DFT results

ordered In0.5Ga0.5Se0.5Te0.5 (P3m1, trigonal), neutral Ga vacancy (next to 1 Ga and 3 Se), 32-site supercell, all Δμ = 0 relative to the elemental phases
functional: PBE+D3(BJ)
formation energy E_f: 2.08 eV

InVC2 (11-20) (R3m, rhombohedral), film 6.8 angstroms in thickness
functional: HSEsol
electron affinity (EA): 3.54 eV

Ta2Nb4N3 (C2/m, monoclinic)
functional: DFT (PBEsol)
mass per unit volume: 10.88 g/cm³
average nearest-neighbor distance ⟨dNN⟩: 2.141 Å
lattice constant a: 5.274 Å
unit cell dimension b: 9.090 Å
unit-cell parameter c: 4.940 Å
∠(a, c) of the conventional cell: 90.06 °

TiTaSi4 (F222), (110) surface, 6.3 Å film
functional: PET-MAD-S 1.6 (machine-learned potential)
surface energy per unit area: 2.65 J/m²

CoNi3HfZrSi4 (P2, monoclinic)
functional: MACE-MPA-0 (machine-learned potential)
K0: 166 GPa

LiGaS2 (lithium thiogallate) (P-3m1, trigonal), (10-10) slab, film 15.3 angstroms in thickness
functional: DFT (PBEsol)
average nearest-neighbor distance ⟨dNN⟩: 2.464 Å
distance between the top and bottom atomic planes of the slab: 14.41 Å
shortest interatomic distance: 2.348 Å

PdCdHgAl (Pm, monoclinic)
functional: MACE-MPA-0 (machine-learned potential)
formation energy: -0.23 eV per atom

ordered In0.2Ga0.6Al0.2As (Cm, monoclinic), Fe-on-Ga substitution (site 2 of 3), 1/9 substitution
functional: DFT-LDA
remark: doubtful: the moment doesn't fit the electron count, so bands are partly filled on this k-mesh
M_tot per cell: 3.408 μB
largest on-site spin moment: 2.715 μB

Mg3Cd4Hg2Zn3S12 (P31m, trigonal)
functional: DFT (PBEsol)
conduction-band effective mass: 0.15 m0

Sn3V2O8 (C2), sheet, 3 layers
functional: rev-vdW-DF2
directionally averaged hole effective mass (harmonic mean): 1.246 m0

SrGe2 (strontium digermanide), (11-20)-cut slab, ≈8 Å thick, Sr → Ca substitution at the outermost Sr sites
functional: DFT (PBEsol)
theoretical energy band gap: 0.00 eV

delafossite LaCuO2 (R-3m), (11-20) surface, 5.8 Å film
functional: r2SCAN meta-GGA
theoretical energy band gap: 1.96 eV

Mg4AsBr5 (P-62m, hexagonal)
functional: DFT-LDA
K0: 36 GPa

WSiC2 (11-20) (P3m1, trigonal), film 9.3 angstroms in thickness
functional: DFT (PBEsol)
E_vac − EF: 4.62 eV

ZrPtS2Se2, Cl substituting for Se (next to 1 Pt and 2 Zr) in a sheet, 8.33% Cl
functional: HSE06 hybrid DFT
remark: doubtful
M_tot per cell: 1 μB

ordered BaHf0.5Zr0.5O3 (P4/mmm, tetragonal)
functional: r2SCAN+D3(BJ)-ATM
K0: 170 GPa

NaCuO2 (sodium cuprate(III)) (C2/m, monoclinic), (100) slab, film 5.7 angstroms in thickness
functional: PBE+U
remark: doubtful: it includes the strain energy of another functional's geometry
surface energy per unit area: 0.33 J/m²

double perovskite strontium aluminum tantalate, neutral interstitial Li atom, 40-site supercell, all Δμ = 0 relative to the elemental phases
functional: DFT (PBEsol)
formation energy E_f: 2.61 eV

Mg2Cd3HgTe6 (C2, monoclinic)
functional: PBE+D3
formation energy: -0.46 eV per atom

rutile-type silica (100), film 6.3 angstroms in thickness
functional: r2SCAN meta-GGA
theoretical energy band gap: 5.51 eV
measured: bulk SiO2 (P42/mnm): optical gap 8.75 eV (single crystal, 290 K, optical absorption threshold)

HfZr2Se6 (R-3, rhombohedral), freestanding sheet, 1 monolayer
functional: PBE+D3(BJ)
cleaving energy: 0.44 J/m²

TaWCN (Pmm2), B substituting for C, 1 in 8
functional: MACE-MPA-0 (machine-learned potential)
ΔE_sub: 0.28 eV

orthorhombic CoTe2 (Pnnm), (001) surface, 5.9 Å film
functional: DFT (PBE)
remark: doubtful
electronic DOS in a window of about ±0.2 eV centered on the Fermi energy: 0.606 states/eV per atom
near-EF spin polarization: -34.22 %

I-gold(I) bromide
functional: DFT (PBEsol)
mass per unit volume: 8.243 g/cm³
average nearest-neighbor distance ⟨dNN⟩: 2.407 Å
lattice constant a: 7.052 Å
unit-cell parameter c: 8.971 Å
average nearest-neighbor distance around Br (CN = 2): 2.407 Å
measured: a = 6.94, c = 9.252 Å (diffraction); AuBr (tetragonal): density 8.2 g/cm³ (298 K)

AuPb4 (Ccce, orthorhombic)
functional: DFT (PBEsol)
average volume per atom: 28.2 Å3/atom

BaNCSI (P2_1/m, monoclinic)
functional: revPBE
directionally averaged hole effective mass (harmonic mean): 0.956 m0

In2GaSe3, freestanding sheet
functional: DFT (PBE)
formation energy: -0.54 eV per atom

ordered PbS0.6Se0.4 (010) (Immm, orthorhombic), film 12.2 angstroms in thickness
functional: r2SCAN meta-GGA
surface energy per unit area: 0.18 J/m²

diamond cubic Si (Fd-3m), (001) surface, 8.2 Å film, hydrogen-capped
functional: vdW-DF-cx
electron affinity (EA): 3.72 eV

proustite silver thioarsenite, neutral Ag on the As site, 28-atom supercell
functional: DFT (PBEsol)
remark: doubtful: the moment doesn't fit the electron count, so bands are partly filled on this k-mesh
M_tot per cell: 0.704 μB
largest on-site spin moment: 0.057 μB

TaTiSi2, (100)-cut slab, around 7 Å in thickness, indices relative to the ordered structure's axes
functional: DFT (PBEsol)
E_vac − EF: 4.16 eV

ZnTe (F-43m), (110) surface, 15.0 Å film
functional: HSE06@PBE
theoretical energy band gap: 2.51 eV
measured: bulk ZnTe (F-43m): band gap 2.28 eV (298 K)